First-principles data

crystal & space group & case & theory & remark & result & experimental value \\
\hline
ordered W$_{0.5}$Mo$_{0.5}$S$_{0.75}$Se$_{1.25}$ & Pm & +2.4% biaxial strain in the (001) plane & DFT-LDA & - & hole eff. mass (directional harmonic avg.) 0.734 m₀ & - \\
Zn$_3$LuPAs$_2$ & P-6m2 & +0.5% uniaxial strain along [0001] & PBEsol+U & doubtful & hole eff. mass (directional harmonic avg.) 0.191 m₀ & - \\
PF4Cl & P4/nmm & - & DFT-LDA & doubtful & hole eff. mass (directional harmonic avg.) 2.854 m₀ & - \\
MnWO4 & P2/c & - & GGA-PBEsol & - & hole eff. mass (directional harmonic avg.) 0.860 m₀; maximum spin magnetic moment on a single atom 4.229 μB & ordered moment = 4.5 μB (wolframite, monoclinic P2/c, for Mn, 9 K, neutron diffraction) \\
rock-salt NaBr & Fm-3m & - & rSCAN & - & hole eff. mass (directional harmonic avg.) 1.014 m₀ & - \\
TiSnPb$_2$O$_6$ & R3m & +1.6% uniaxial strain along [0001] & GLLB-SC & - & hole eff. mass (directional harmonic avg.) 1.042 m₀ & - \\
Zn$_7$S$_6$Se & Imm2 & -0.5% biaxial strain in the (001) plane & GGA-PBEsol & - & hole eff. mass (directional harmonic avg.) 0.396 m₀; strain energy 0.333 meV/atom; mean in-plane stress σ$_∥$ (positive = tensile) -0.465 GPa & - \\
BeK$_4$PAs & R3m & - & RPBE+D3 & doubtful & hole eff. mass (directional harmonic avg.) 2.866 m₀ & - \\